Simulation summary

Q: What does optB88-vdW give for bcc sodium?
A: The theoretical band gap is 0.00 eV.
Experiment gives it a band gap of 0 eV (bcc, a metal, no gap).

Q: What does mBJ give for BN (boron nitride) (#216) (ε_biax = +1% in the (110) plane)?
A: The hole mass (harmonic mean over directions) is 0.557 m_e.

Q: What does PBEsol give for zinc-blende BeSe (F-43m) (at 10 GPa)?
A: The bulk modulus is 117 GPa.
Measurements on BeSe (zinc blende (B3), F-43m) at ambient pressure find a bulk modulus of 92.2 GPa (powder, 300 K).

Q: What does PBEsol give for TiZn3 (Fm-3m)?
A: The volume is 14.1 Å³/atom.
Experimentally, TiZn3 (Pm-3m) has a volume of 15.20 Å³/atom (diffraction).

Q: What does PBEsol give for ZrMoGe2 (#166) (at the lattice parameters of ZrTaGe2)?
A: The density of states within about 0.2 eV of the Fermi level is 0.685 states/eV per atom, the mean Fermi velocity is 2.987 10⁵ m/s, the Drude plasma energy (mean over directions) is 3.291 eV, the Drude plasma energy (in the basal plane) is 3.660 eV, the Drude plasma energy (along c) is 2.386 eV and the resistivity times mean free path, ρλ (mean over directions) is 17.34 10⁻¹⁶ Ω m².

Q: What does MACE-MPA-0 (machine-learned potential) give for AlCo2Ag (P4/mmm)?
A: The formation energy is 0.07 eV/atom.

Task: estimate the PBEsol result for MgHgS2 (#115) (at the lattice parameters of CdHgS2) (remark: without LO-TO splitting).
Answer: highest zone-center phonon 312 cm-1

Task: estimate the PBEsol result for rutile SnO2 (P42/mnm) (-2% biaxial strain in the (001) plane).
Answer: volume 11.9 Å³/atom
When unstrained SnO2 (P42/mnm) is measured, the volume is 11.92 Å³/atom (diffraction).

Task: estimate the PET-OMAD-S (machine-learned potential) result for Y4SbP3 (Pm-3m).
Answer: bulk modulus 90 GPa

Task: estimate the HSEsol result for O3-NaScO2 (#166).
Answer: theoretical band gap 5.80 eV

Task: estimate the r²SCAN result for AlBPSb (P3m1).
Answer: bulk modulus 93 GPa

Q: What does LDA give for Li2O (Fm-3m) (+1% biaxial strain in the (001) plane)?
A: The theoretical band gap is 4.84 eV.
In the lab, unstrained Li2O (Fm-3m) shows an optical gap of 6.6 eV (optical absorption).

Task: estimate the LDA result for AuTa (#123) (at the lattice parameters of AuCu).
Answer: density of states within about 0.2 eV of the Fermi level 0.671 states/eV per atom and mean Fermi velocity 6.278 10⁵ m/s

Q: What does PBE+D3(BJ) give for alpha-tin (#227)?
A: The energy relative to the β-tin structure is 57.52 meV/atom.

Task: estimate the PBE result for tetragonal strontium tungstate.
Answer: electron effective mass 2.64 m_e

Q: What does PBE give for alpha-tantalum metal?
A: The volume is 18.3 Å³/atom.
Experimentally, Ta (Im-3m) has a volume of 18.01 Å³/atom (diffraction).

Q: What does CHGNet 0.3.0 (machine-learned potential) give for SrGaSiH (P3m1)?
A: The volume is 19.4 Å³/atom.
Experiment gives SrGaSiH (P3m1) a volume of 19.00 Å³/atom (diffraction).

Task: estimate the PBEsol result for O3-NaRhO2 (R-3m) (-3% biaxial strain in the (0001) plane).
Answer: hole mass (harmonic mean over directions) 3.223 m_e, energy relative to the unstrained cell 19.32 meV/atom and mean in-plane stress, positive in tension -9.472 GPa

Q: What does PBEsol give for ZrNi2Si2 (#69)?
A: The elastic Debye temperature is 518.1 K.

Q: What does PET-OMAD-S (machine-learned potential) give for Sc2AsP (P4/mmm)?
A: The bulk modulus is 90 GPa.

Task: estimate the PET-OMAD-S (machine-learned potential) result for rutile-type rhodium dioxide (remark: without LO-TO splitting).
Answer: highest zone-center phonon 730 cm-1

Q: What does PBEsol give for chalcopyrite lithium aluminum telluride?
A: The elastic constant C33 is 40.64 GPa, the elastic constant C44 is 18.46 GPa, the Poisson's ratio (Hill average) is 0.319, the longitudinal speed of sound in a polycrystal is 3.374 km/s, the transverse speed of sound in a polycrystal is 1.740 km/s and the elastic Debye temperature is 187.7 K.

Q: What does PBE give for zinc-blende SiGe (ε_biax = -1.6% in the (001) plane)?
A: The volume is 21.7 Å³/atom.

Task: estimate the r²SCAN result for RuCu (#187).
Answer: formation energy 0.34 eV/atom